## GaAl2PAs2 in Imm2
PBE+D3(BJ) results
volume: 22.0 Å³ per atom

## tetragonal La2ScAlO6 in I4/m
PBEsol results
volume: 11.8 Å³ per atom

## orthorhombic ZrHf2O6 in C222
MACE-MPA-0 (machine-learned potential) results
volume: 25.5 Å³ per atom

## trigonal CaZn2As2 in P-3m1
PBE results
volume: 21.4 Å³ per atom
experimental value: volume = 21.03 Å³/atom (diffraction)